danburite (CaSi2B2O8) by DFT (r2SCAN) → net magnetization 0.00 Bohr magnetons per atom
PbBr4 (C2/m) by DFT (r2SCAN) → mean atomic volume 38.0 Å³/atom
NbSBr3 (C2, #5) by r2SCAN+rVV10 → crystallographic density Dx 4.09 g/cm^3, ΔE vs. competing phases 67 meV atom⁻¹, cohesive energy 3.84 eV/atom
CaYPd4Au2 (P4/mmm) by DFT (r2SCAN) → ΔHf -0.78 eV/atom
Tl2PbGeI6 (R3, #146) by r2SCAN with spin-orbit coupling → r2SCAN spin splitting at the conduction band minimum 43 meV, Rashba parameter at the conduction band minimum (r2SCAN) 0.81 eV Å, uniaxial spin fraction at the CB edge (r2SCAN) 50 %, r2SCAN overall share of conduction-band-edge spins along a single axis 50 %, valley splitting at the valence band maximum (r2SCAN) 0.000 meV
CaZn3Ga2 (Cmmm) by DFT (r2SCAN) → net magnetization 0.00 Bohr magnetons per atom
CaMg2GaN3 (R3m, #160) by DFT (r2SCAN) → static dielectric constant κ 12.2
PdIn2 (Fm-3m, #225) by DFT (r2SCAN) → crystallographic density Dx 8.54 g/cm^3, ΔE vs. competing phases 9 meV atom⁻¹, cohesive energy 3.45 eV/atom, density of states at the Fermi level 0.37 per eV per atom
paratellurite (TeO2) by DFT (r2SCAN) → clamped-ion dielectric permittivity ε(∞) 5.01, min ω_opt(Γ) 57 1/cm, maximum zone-center phonon frequency with LO-TO splitting 800 1/cm, mean infrared-active phonon frequency 138 1/cm [experiment: electronic permittivity 5.38 (alpha, tetragonal paratellurite, single crystal, along c, 300 K, FT-IR reflectance)]
Sr2Rh3Ir (R-3m, #166) by DFT (r2SCAN) → crystallographic density Dx 9.85 g/cm^3, ΔE vs. competing phases 1 meV atom⁻¹, cohesive energy 4.79 eV/atom, density of states at the Fermi level 0.79 per eV per atom
NaLi2CaF5 (Pmm2) by DFT (r2SCAN) → calculated direct band gap 7.40 eV
YThCTe (R3m) by DFT (r2SCAN) → ΔHf -1.02 eV/atom
HfGeTe4 (Cmc2_1, #36), temperature: 600, bands: hse06, carriers: holes, doping: 19 by strained cells' levels (r2SCAN, without spin-orbit coupling) → deformation potential constant for holes 1.4 eV
KNaAu2Te2 (Ibam) by DFT (r2SCAN) → static dielectric constant κ 8.8
KH3F4 (R-3c, #167) by at 0 K, the Pockels tensor → largest component of the clamped Pockels tensor 0.00 pm/V, highest ratio of constant-strain n³r to relative permittivity along the field 0.00 pm/V, clamped Pockels figure of merit n³r maximised over direction 0.0 pm/V
CaHBO3 (P2_1, #4) by r2SCAN+rVV10 → net magnetization 0.00 Bohr magnetons per atom